Q: What does vdW-DF2 give for Ca4Mg(110) (space group P-421c, No. 114) (5.0 Å thick film) (remark: doubtful: it includes the strain energy of another functional's geometry)?
A: The surface formation energy is 0.39 J/m2.

Q: What does DFT-HSE06 give for Sr2CaAu(010) (space group Pnma, No. 62) (5.2 Å thick film)?
A: The computed Eg is 0.00 eV.

Q: What does DFT-HSE06 give for ordered ScTa0.5Nb0.5Ge(001) (space group P-4m2, No. 115) (22.1 Å thick film)?
A: The density of electronic states g(E) within roughly 0.2 eV on either side of the Fermi level is 0.691 states/eV per atom.

Q: What does DFT-r2SCAN give for Fe substituting for Nb in Nb3In (space group Pm-3n) (1 in 24)?
A: The a is 5.293 Å, the ⟨dNN⟩ (dopant site, 14-fold coordination) is 3.068 Å and the ΔV/V (per-atom volumes) is -0.765 %.

Task: estimate the WC result for Ga6Sn(101) (space group P4/nbm, No. 125) (9.4 Å thick film).
Answer: work function Φ 4.24 eV

Q: What does DFT-PBEsol give for NbMoCr2C2 (space group P4mm, No. 99)?
A: The mean atomic volume is 11.0 Å³/atom.

Task: estimate the DFT-r2SCAN result for ScPd2Ga(10-10) (space group P63/mmc, No. 194) (3.7 Å thick film).
Answer: density of electronic states g(E) within roughly 0.2 eV on either side of the Fermi level 0.635 states/eV per atom

Task: estimate the r²SCAN+SOC result for the (101) surface of Ru2PtAl3 (space group P4/mmm) (8.6 Å film).
Answer: work function Φ 3.92 eV

Q: What does DFT-PBEsol give for LiGaPb2O6(10-10) (space group P-31m, No. 162) (18.7 Å thick film)?
A: The CBM depth below vacuum is 6.32 eV.

Task: estimate the r²SCAN+D3(BJ) result for Sb4As2TeSe3 (space group Cm).
Answer: mean atomic volume 27.5 Å³/atom

Q: What does DFT-PBEsol give for InSnBr3(10-11) (space group R-3, No. 148) (12.8 Å thick film)?
A: The CBM depth below vacuum is 3.54 eV.

Q: What does DD-r²SCANH give for AgP2BiS6 (space group P-1, No. 2)?
A: The computed largest energy gap near the Fermi level is 2.206 eV and the computed HOMO-LUMO energy gap ΔEHL is 2.206 eV.
When AgP2BiS6 (P-1) is measured, the band gap is 1.7 eV (powder, 295 K, diffuse reflectance).

Q: What does SG4 give for Ti2Al(10-10) (space group P-62m, No. 189) (17.3 Å thick film)?
A: The density of electronic states g(E) within roughly 0.2 eV on either side of the Fermi level is 0.801 states/eV per atom.

Task: estimate the DFT-PBEsol result for SnPb5S3Te2Se (space group Cm, No. 8).
Answer: median energy of optical excitations 2.137 eV and SnPb5S3Te3–SnPb5S3Se3 mixing energy (Cm endmembers as reference) -6.130 meV/atom

Task: estimate the SG4 result for Sr2YSbO6 (space group P21/c, No. 14).
Answer: computed minimum direct band gap 4.056 eV

Task: estimate the PBE0-1/3 result for a neutral O vacancy (4-fold site) in SrMgS2O8 (space group R-3, No. 148) (48-atom simulation cell).
Answer: computed largest energy gap near the Fermi level 8.106 eV and computed HOMO-LUMO energy gap ΔEHL 8.106 eV